DFT results

La2AgMg [Amm2]
functional: PBEsol
bulk modulus: 37 GPa

BeHg<sub>3</sub>Te<sub>4</sub> [I-42m, #121]
functional: PET-OMAD-S (machine-learned potential)
shear modulus (Hill average): 15.33 GPa
Young's modulus (Hill average): 41.38 GPa
elastic constant C11: 58.00 GPa
elastic constant C12: 39.95 GPa
elastic constant C13: 39.99 GPa
elastic constant C33: 57.60 GPa

Mg<sub>2</sub>ZnO<sub>3</sub> [C2/m, #12]
functional: HSE06
formation energy: -2.34 eV per atom

TiRuAuPt [Pmmm]
functional: r2SCAN
density of states within about 0.2 eV of the Fermi level: 0.654 states/eV per atom
mean Fermi velocity: 3.381 10⁵ m/s
Drude plasma energy (mean over directions): 4.185 eV
resistivity times mean free path, ρλ (mean over directions): 12.02 10⁻¹⁶ Ω m²

LuScSe<sub>2</sub>O<sub>6</sub>F<sub>2</sub> [Pm, #6]
functional: r2SCAN
volume: 15.2 Å³ per atom

Ag<sub>2</sub>NiSnS<sub>4</sub> [Fmm2, #42]
functional: LDA
density of states within about 0.4 eV of the Fermi level: 0.634 states/eV per atom
largest spin moment on one atom: 0.000 μB

HfTiSi [I4/mmm, #139]
functional: PBEsol
volume: 16.7 Å³ per atom

CaPt<sub>3</sub>Ga<sub>4</sub> [P4/mmm, #123], on the lattice of SrPt3Ga4
functional: LDA
calculated band gap: 0.00 eV

ordered InP<sub>0.5</sub>Sb<sub>0.5</sub> [Pmc2<sub>1</sub>, #26]
functional: PET-OMat-S (machine-learned potential)
elastic Debye temperature: 225.7 K

Sc4CuPd3 [P4/mmm]
functional: WC
remark: doubtful
density of states within about 0.2 eV of the Fermi level: 0.622 states/eV per atom

MgPd<sub>2</sub>Ag [Fm-3m, #225]
functional: PBEsol
lowest optical phonon at the zone centre (negative if imaginary): 130.2 cm⁻¹
electron-phonon coupling constant λ: 0.111
electrons' mean free path at 300 K: 43.68 nm

LaNbO<sub>4</sub> (lanthanum niobate) [Cmc2<sub>1</sub>, #36]
functional: TM
calculated smallest direct gap: 3.103 eV
measured: LaNbO4 (C2/c): optical gap = 4.35 eV (from a fit that allows for excitons, at an unstated temperature, by diffuse reflectance, on a powder)